Calculated properties

crystal; symmetry; system; theory; remark; static k value; expt.
anatase-type tin(IV) oxide; I41/amd; on the lattice of ZrO2; PBEsol; -; 10.1; unstrained SnO2 (cassiterite, P42/mnm): static permittivity = 14 (natural mineral, dielectric-liquid separation method)
pyrite-type CdS2; -; +3% uniaxial strain along [111], other dimensions held; PBEsol; doubtful; 15.3; -
titanium(IV) oxide; R32; on the lattice of SnO2; PBE; -; 8.3; unstrained TiO2 (phase not stated): static permittivity = 96 (ceramic, at 6 GHz, ±5%)
6H-SiC; P63mc; -; PBE; -; 10.5; static permittivity = 9.7 (6H)
MoSSe; P-6m2; +1% biaxial strain in the (0001) plane; PBE+D3(BJ); doubtful; 14.2; -
ordered Cs0.5Na0.5Cl; R-3m; +1.5% biaxial strain in the (0001) plane; PBE; -; 8.2; -
aluminium arsenide; -; -3% biaxial strain in the (001) plane, other dimensions held; PBE; -; 11.0; unstrained AlAs (F-43m): static permittivity = 10.06 (300 K, derived from the measured refractive index)
GaAl2N3; Immm; +2% biaxial strain in the (001) plane; PBE; -; 36.2; -
sodium hexafluorophosphate; Fm-3m; -; PBEsol; -; 3.4; -
HfSiC2; P3m1; -; PBEsol; doubtful; 17.4; -
Cs4CdAsP; R3m; -; PBEsol; doubtful; 9.4; -
copper monobromide-IV; -; -; PBE+D3(BJ); doubtful; 11.3; CuBr (zincblende, F-43m): static permittivity = 8 (at 3 MHz)
spinel trigermanium tetranitride; -; -; PBE; -; 16.3; Ge3N4 (amorphous): static permittivity = 8 (CVD film)
wurtzite boron nitride; -; +1.5% uniaxial strain along [0001]; PBEsol; -; 6.9; unstrained BN (phase not stated): static permittivity = 4.2 (ceramic, 298 K)
HCdOCl; P63mc; -; PBE; -; 8.3; -
γ-P3N5; Imm2; -2.4% biaxial strain in the (001) plane; LDA; -; 10.2; P3N5 (amorphous): static permittivity = 4.4 (film, 298 K, plasma-deposited, independent of frequency)